Simulation summary

- AlGa2Sc3N6 (Cm): DFT (r2SCAN) heat of formation -1.38 eV/atom
- nickel selenide (Fm-3m), under 3 GPa: DFT (PBE) bulk modulus B 128 GPa
- SnGeSiN4 (Cm), +1% biaxial strain in the (001) plane: DFT (PBEsol) effective mass of electrons 0.24 m₀
- hafnium diselenide (P63/mmc): rev-vdW-DF2 energy relative to the 1T phase 186.6 meV/atom
- SnSiGe2 (P3m1): r2SCAN+rVV10 (remark: doubtful: it includes the strain energy of another functional's geometry) heat of formation 0.09 eV/atom
- Zn3CdO4 (Cm), (001) biaxial strain, ε = +1.2%: PBEsol+D3 V/N 12.8 Å³ per atom
- HgCdTe2 (P3m1): DFT (r2SCAN) (remark: doubtful: it includes the strain energy of another functional's geometry) heat of formation -0.39 eV/atom
- GeSiCSn (R3m): DFT (PBEsol) lattice parameter a 3.725 angstrom, lattice parameter c 18.36 angstrom, D_calc 5.226 g cm⁻³, mean distance to the closest neighbouring atom 2.094 angstrom, d_min(Si–first shell) 1.890 angstrom, longest Si bond length in the first coordination shell 1.890 angstrom
- Zn4MgS4Se (R3m), biaxially strained by +1.5% in the (10-10) plane, cell otherwise fixed: DFT (PBEsol) effective mass of electrons 0.16 m₀
- rocksalt potassium chloride (Fm-3m): PET-OMat-S (machine-learned potential) V/N 32.5 Å³ per atom [measured: volume = 31.15 Å³/atom (diffraction)]
- selenium (P3121), (0001) biaxial strain, ε = -3%: r2SCAN+rVV10 min. optical phonon freq. at Γ (imag. as negative) 117.1 cm⁻¹
- Y2GeSiO7 (Cm), +0.5% biaxial strain in the (010) plane: DFT (PBE) energy difference ΔE with respect to the unstrained lattice 0.402 meV/atom, ⟨σ_∥⟩ (tension positive) 1.062 GPa
- molybdenum phosphide (P-6m2), (0001) biaxial strain, ε = -2.4%: DFT-LDA (remark: without LO-TO splitting) maximum zone-center phonon frequency (no LO-TO splitting) 440 cm⁻¹ [measured: unstrained MoP (P-6m2): highest zone-centre phonon = 409 cm⁻¹ (single crystal, Raman at room temperature)]
- HfGeO4 (P-421m), -1.2% biaxial strain in the (001) plane: PBE0@PBE computed smallest valence-to-conduction band gap at the same k-point 5.264 eV
- Ru6Ta5Ti (P2/m), under 12 GPa: DFT (r2SCAN) V/N 14.9 Å³ per atom
- Bi2ZnTe4, nanosheet, in-plane ε_xx = ε_yy = +3.6%: DFT (PBEsol) (remark: doubtful) directionally averaged hole effective mass (harmonic mean) 0.822 m₀
- rocksalt titanium carbide (Fm-3m): DFT (r2SCAN) bulk modulus B 262 GPa [measured: bulk modulus = 242 GPa (rock-salt)]
- MoSnTe4 (P2/m): rev-vdW-DF2 DOS within ~0.2 eV of E_F 0.667 states/eV per atom
- nickel fluoride, nanosheet: PW91+U ionization energy 9.40 eV
- lithium orthozirconate (Cmcm): vdW-DF-cx effective mass of electrons 0.70 m₀
- SrLaZnNbO6 (F-43m): DFT (PBE) V/N 13.1 Å³ per atom
- SnSi5 (Imm2): DFT (r2SCAN) directionally averaged hole effective mass (harmonic mean) 0.195 m₀
- IrCo2 (I4/mmm), under 2.5 GPa: PW91 V/N 12.1 Å³ per atom
- MgZn2S3 (P3m1): HSE06@PBE computed band-gap energy 3.53 eV
- Ge2As2STe4 (Cm): DFT (r2SCAN) V/N 28.0 Å³ per atom
- SiSn (P-6m2): GW (G0W0@PBE) computed smallest valence-to-conduction band gap at the same k-point 0.530 eV
- Zn5FeO6 (Cm): MACE-MPA-0 (machine-learned potential) arithmetic mean of the Voigt and Reuss shear moduli 33.29 GPa, Hill Young's modulus E_H 91.73 GPa, ν (Hill average) 0.378, longitudinal sound velocity v_l (polycrystalline) 5.670 km/s, polycrystalline transverse sound velocity 2.513 km/s, θ_D from elastic constants 363.2 K
- rocksalt zirconium nitride: DFT (PBE) bulk modulus B 250 GPa [measured: bulk modulus = 248 GPa]
- NaInSe2 (R-3m), +1.2% uniaxial strain along [1-100]: PET-OMat-S+D3(BJ) (machine-learned potential) energy difference ΔE with respect to the unstrained lattice 0.726 meV/atom, σ_uniaxial (tensile > 0) 0.823 GPa
- PtCo3Fe4 (Cmmm), uniaxially strained by -2% along [010]: DFT (PBE) lattice parameter a 5.934 angstrom, unit cell dimension b 11.38 angstrom, lattice parameter c 2.877 angstrom, D_calc 10.18 g cm⁻³, mean distance to the closest neighbouring atom 2.471 angstrom, d_min(Co–first shell) 2.443 angstrom
- cubic perovskite LaScO3 (Pm-3m): GW (G0W0@PBEsol) computed smallest valence-to-conduction band gap at the same k-point 3.959 eV [measured: LaScO3 (Pnma): band gap = 6.0 eV (onset of optical conductivity)]
- AlGa5N6 (Cm), uniaxially strained by -3.6% along [010]: HSE06@PBE computed band-gap energy 3.22 eV